{"compound": "AlW3Mo4", "space_group": "P2", "method": "PBEsol", "density of states N(E) averaged over approximately EF ± 0.2 eV [states/eV per atom]": 0.554}
{"compound": "HfGeSi2O8", "space_group": "I-4m2", "method": "PBE", "softest optical mode frequency at q = 0 (negative if unstable) [1/cm]": -78.06}
{"compound": "zinc-blende SnC", "space_group": "F-43m", "method": "SevenNet-0 (machine-learned potential)", "G_VRH [GPa]": 73.45, "polycrystalline Young's modulus (Hill) [GPa]": 190.7, "c11 [GPa]": 220.7, "c12 [GPa]": 125.3, "c44 [GPa]": 98.15, "Poisson's ratio νH in the Hill approximation": 0.298}
{"compound": "iron monoaluminide", "space_group": "Pm-3m", "method": "PBE", "density of states N(E) averaged over approximately EF ± 0.2 eV [states/eV per atom]": 1.068, "average Fermi velocity [10⁵ m/s]": 3.216, "electron spin polarization in an energy window around EF [%]": -73.56, "maximum spin magnetic moment on a single atom [Bohr magnetons]": 0.735, "experimental value": "ordered moment = 0 μB (for Fe)"}
{"compound": "Ta4NbWCN5", "space_group": "Pm", "system": "+0.75% uniaxial strain along [010]", "method": "BLYP", "density of states N(E) averaged over approximately EF ± 0.4 eV [states/eV per atom]": 0.153}
{"compound": "cupric oxide", "system": "2D sheet, on the lattice of SnO", "method": "PBE", "mean nearest-neighbor separation [Å]": 1.944, "vertical distance between the top and bottom atoms [Å]": 0.548, "avg. NN distance at the Cu site (4 neighbors) [Å]": 1.944}
{"compound": "CuGaCr2Se6", "space_group": "R3", "method": "HSE06", "theoretical energy gap [eV]": 0.0}
{"compound": "Ge2BiGaTe5", "space_group": "P3m1", "system": "at 3 GPa", "method": "r2SCAN+rVV10", "DOS(EF) [states/eV per atom]": 0.148}